First-principles data

At the evGW0@r2SCAN level, In4Ga2P5As (No. 156) shows a computed band gap of 1.0 eV.
According to HSE06+D3(BJ), Zr3Se5Te (R3) (-4.5% biaxial strain in the (0001) plane, other dimensions held) has a computed band gap of 0.0 eV.
At the HSEsol level, Co2Ag2Cu3 (No. 8) shows a computed band gap of 0.0 eV.
According to HSE06, Zr2Nb2Ge3 (No. 12) (+2.25% (001) biaxial strain, out-of-plane dimension fixed) has a computed band gap of 0.0 eV.
Measurements on unstrained FeAl (Pm-3m) find a band gap of 0 eV (metallic, no gap). According to LDA, iron monoaluminide (FeAl) (No. 221) (ε_[110] = -1%, uniaxial) has a computed band gap of 0.0 eV.
At the PBEsol level, TaRhCoZn (No. 119) shows a computed band gap of 0.0 eV.
According to evGW@r2SCAN, Pb2ZrSnO6 (No. 25) (+2% (001) biaxial strain, out-of-plane dimension fixed) has a computed band gap of 3.7 eV.
According to HISS, Fr9Bi2Sb (No. 71) has a computed band gap of 0.3 eV.
At the r2SCAN level, In5GaAlP7 (No. 160) shows a computed band gap of 1.0 eV.
At the HSE06 level, TiNi5Cu2 (No. 139) (+1.6% (001) biaxial strain, out-of-plane dimension fixed) shows a computed band gap of 0.0 eV.
In experiments on AgGaSe2 (I-42d), the band gap is 1.8 eV (powder, optical band gap). According to B3LYP, AgGaSe2 (Aem2) has a computed band gap of 0.7 eV.
According to r2SCAN, Fe2Co4AlSi (No. 129) (fixed Fe2Co4AlGa cell) has a computed band gap of 0.0 eV.
At the PBE0 level, ordered Ba0.5Sr0.5Cl2 (No. 123) (under biaxial strain of +0.8% in the (110) plane) shows a computed band gap of 7.1 eV.
At the PBE0 level, Pd2TeSeO6 (No. 8) (ε_[010] = +1%, uniaxial) shows a computed band gap of 3.4 eV.
According to rMS-RPBEl, LaPtAu2 (No. 15) (3 GPa) has a computed band gap of 0.0 eV.
At the r2SCAN level, CoPd2PtSe6 (R-3) shows a computed band gap of 0.0 eV.